DFT results

HSE06 gives SnCSi (space group No. 44) ((001)-plane biaxial strain: -1.2%) a volume of 17 Å³/atom.
CHGNet 0.3.0 (machine-learned potential) gives B2 iron monosilicide ((110)-plane biaxial strain: +2%) a volume of 11 Å³/atom.
GFN1-xTB (tight binding) predicts that Ti4WC4 (space group I4/m) has a volume of 10 Å³/atom.
r²SCAN predicts that PbN3Cl (space group P21/m) has a volume of 17 Å³/atom.
HSE06 predicts that MgZnSi$_{2}$Sb$_{3}$P (space group No. 1) (-0.8% axial strain in the [001] direction) has a volume of 26 Å³/atom.
PBEsol predicts that the Zr-Ir-Cu-Zn compound Zr$_{3}$IrCu$_{2}$Zn$_{3}$ (space group No. 189) has a volume of 16 Å³/atom.
GFN1-xTB (tight binding) gives Ru7Al (space group Fmm2) a volume of 14 Å³/atom.
HSE06 gives Ga$_{3}$AlN$_{3}$Sb (space group No. 8) ((001)-plane biaxial strain: +1.2%) a volume of 15 Å³/atom.
r²SCAN gives AlGaV2O8 (space group C2/m) a volume of 11 Å³/atom.
PBEsol gives the Nb-Ru-Ni-Cu compound NbRuNiCu (space group No. 47) a volume of 13 Å³/atom.
LDA gives magnesium peroxide (MgO$_{2}$) (space group No. 205) a volume of 9 Å³/atom.
PET-MAD-S 1.6 (machine-learned potential) gives K$_{2}$InF$_{5}$ (potassium indium fluoride) (space group No. 123) a volume of 19 Å³/atom.
GAM gives B1 indium arsenide a volume of 26 Å³/atom. Measurements on InAs (F-43m) find a volume of 27.79 Å³/atom (diffraction).
r²SCAN predicts that HfTiSe$_{4}$ (hafnium titanium selenide) (space group No. 31) has a volume of 25 Å³/atom.
PBEsol gives Ni9InSb2 (space group P-3m1) a volume of 12 Å³/atom.
PET-MAD-S 1.6 (machine-learned potential) gives Cs$_{5}$H$_{3}$F$_{2}$ (space group No. 12) ((001)-plane biaxial strain: +1.2%) a volume of 30 Å³/atom.
AM05 predicts that BaWO$_{3}$ (barium tungsten oxide) (space group No. 221) has a volume of 13 Å³/atom.
PET-OMat-S (machine-learned potential) predicts that MgSnF6 (space group Fm-3m) has a volume of 16 Å³/atom.
HSE06+D3(BJ) gives ZrSn2S4Se2 (space group P3m1) (at 3 GPa) a volume of 21 Å³/atom.
r2SCAN+D3(BJ) predicts that ZrTiPdPtSi$_{2}$ (space group No. 24) has a volume of 18 Å³/atom.
GFN1-xTB (tight binding) gives the Nb-Cr compound Nb$_{6}$Cr (space group No. 12) (+1% axial strain in the [100] direction) a volume of 18 Å³/atom.
MACE-MPA-0 (machine-learned potential) gives PbHgS$_{2}$ (lead mercury sulfide) (space group No. 31) (at p = 1 GPa) a volume of 29 Å³/atom.
PBEsol predicts that Mn4Pt3Ni (space group P4/mmm) has a volume of 14 Å³/atom.
r2SCAN+rVV10 gives CuAuCdSnTe$_{4}$ (space group No. 82) a volume of 31 Å³/atom.
MACE-MPA-0+D3(BJ) (machine-learned potential) gives Cu2Bi2O2SSe (space group P4mm) (-2.4% uniaxial strain along [001]) a volume of 16 Å³/atom.
HSE06+D3 gives oxygen (O) (space group No. 67) a volume of 13 Å³/atom.
PET-OMat-S (machine-learned potential) predicts that Zn$_{2}$SeS (space group No. 115) (2/2 SL) has a volume of 22 Å³/atom.
r2SCAN+SOC predicts that Sc$_{2}$WC$_{2}$ (scandium tungsten carbide) (space group No. 15) has a volume of 14 Å³/atom.
PET-OMAD-S (machine-learned potential) predicts that the Y-Ag-Ga compound YAgGa (space group No. 187) has a volume of 20 Å³/atom.
r2SCAN+D3(BJ) gives InSb3SSe5 (space group Cm) a volume of 26 Å³/atom.
HSE06 predicts that Hf$_{2}$AlC (hafnium aluminum carbide) (space group No. 12) has a volume of 17 Å³/atom.
r²SCAN gives BeMg$_{3}$Se$_{4}$ (beryllium magnesium selenide) (space group No. 121) a volume of 24 Å³/atom.